Calculations on RbK2NaCl4 (P2/m, #10) with DFT (r2SCAN) yield a mh* (harmonic average over directions) of 1.662 m0.
Calculations on Hf2Si (I4/mcm) (+2% uniaxial strain along [110]) with TM yield a volume per atom of 18.4 Å3/atom.
Calculations on Ba2CrTaSO5 (I4mm, #107) with WC (remark: not the ground state) yield a net magnetic moment μ of 0.30 Bohr magnetons per atom.
With DFT (r2SCAN), we obtain for Mg2Ga2O5 (R3m, #160) a volume per atom of 10.9 Å3/atom.
With PBEsol+SOC, we obtain for BaCaMg (I4mm, #107) (with the lattice vectors of BaCaZn) a DOS within ~0.2 eV of EF of 1.095 states/eV per atom and a Fermi velocity averaged over the Fermi surface of 3.160 10⁵ m/s.
With DFT-LDA, we obtain for Sn6S5Se (P-3m1, #164) a C44 of 56.22 GPa, a polycrystalline Poisson's ratio ν (Hill average) of 0.259, a longitudinal wave velocity of the polycrystalline aggregate of 4.483 km s⁻¹, a transverse acoustic velocity vT in polycrystalline form of 2.557 km s⁻¹ and a Debye temperature derived from elastic moduli of 295.5 K.
Calculations on V5Pt (Cmmm, #65) with hybrid DFT (HSE06) yield a lowest zone-center optical phonon frequency (negative if imaginary) of 142.4 1/cm.
Calculations on LiLaSe2 (R-3m, #166) with DFT (PBEsol) yield an enthalpy of formation of -1.71 eV/atom.
With DFT (r2SCAN), we obtain for MoInZn2 (P4/mmm) (remark: doubtful) a Fermi velocity averaged over the Fermi surface of 5.911 10⁵ m/s.
With DFT (PBEsol), we obtain for Zr4C3N (Pm-3m, #221) a calculated band gap Eg of 0.00 eV.
With DFT-LDA, we obtain for MgHgTe2 (Pmn21) an enthalpy of formation of -0.47 eV/atom.
Calculations on Mg3NiO4 (Pm-3m, #221) (uniaxial strain ε = +1.5% along [110]) with rigid-ion Morse (force field) yield a highest zone-center phonon frequency of the computed cell of 694.4 1/cm, an energy difference ΔE with respect to the unstrained lattice of 1.687 meV atom⁻¹ and a uniaxial tensile stress (negative in compression) of 3.777 GPa.
With DFT (PBEsol), we obtain for BaMgAg2Al2 (P-3m1, #164) a volume per atom of 23.4 Å3/atom.
With r2SCAN+D3(BJ), we obtain for Mg2SnS3O (Cm) (remark: doubtful) a one-third of the trace of the high-frequency dielectric tensor of 4.917 and an orientationally averaged refractive index in the long-wavelength limit of 2.217.
With hybrid DFT (HSE06), we obtain for Mo3WTe8 (P-6m2) a calculated band gap Eg of 1.41 eV.
With DFT (PBEsol), we obtain for Ta3In (P4/mmm, #123) (uniaxial strain ε = +0.8% along [001]) an ab-plane electron-phonon resistivity at room temperature of 21.90 micro-ohm cm, a phonon-limited resistivity along the c axis at room temperature of 47.40 micro-ohm cm, an e-ph coupling constant of 0.317 and an electronic mean free path ℓ at room temperature of 6.650 nm.
Calculations on MgAgZn (Imma, #74) with DFT (r2SCAN) yield a DOS within ~0.2 eV of EF of 0.248 states/eV per atom, an intraband plasma frequency ωp (isotropic average) of 6.516 eV and a directionally averaged resistivity–mean free path product of 13.15 10⁻¹⁶ Ω m².
With HSE12s+SOC, we obtain for Hf3Si2 (P4/mbm) a calculated band gap Eg of 0.00 eV.
Calculations on Pt7Ga (Fm-3m, #225) with hybrid DFT (HSE06) (remark: doubtful) yield a DOS within ~0.2 eV of EF of 0.922 states/eV per atom.
With DFT-LDA, we obtain for ZrGeO4 (Cmmm) (+1.5% biaxial strain in the (001) plane, other dimensions held) a calculated direct band gap of 1.198 eV.
Calculations on Cu2GaAlSe2S2 (P1, #1) with hybrid DFT (HSE06) yield a highest zone-center phonon frequency of the computed cell of 429.4 1/cm and an excess enthalpy over a mechanical mixture of I-4 Cu2GaAlSe4 and I-4 Cu2GaAlS4 of 5.541 meV atom⁻¹.
Calculations on Hf4PdAl (I422, #97) with PET-OMat-S (machine-learned potential) yield an enthalpy of formation of -0.35 eV/atom.
As measured, unstrained Mn2CoGe (F-43m) has a saturation moment per atom of 0.7475 μB (polycrystal, 5 K, SQUID). Calculations on Mn2CoGe (F-43m, #216) (uniaxial strain ε = +1.5% along [001]) with DFT (r2SCAN) yield a net magnetic moment μ of 2.23 Bohr magnetons per atom.
Calculations on MoRu2Co (P4/mmm, #123) (with the lattice vectors of TaRu2Co) with DFT (PBEsol) yield a DOS within ~0.2 eV of EF of 0.914 states/eV per atom, a Fermi velocity averaged over the Fermi surface of 3.995 10⁵ m/s, a max. atomic spin moment ms of 0.000 Bohr magnetons, an intraband plasma frequency ωp (isotropic average) of 5.952 eV, a Drude plasma frequency for light polarized in the basal plane of 6.115 eV and an intraband plasma energy for polarisation parallel to the c axis of 5.610 eV.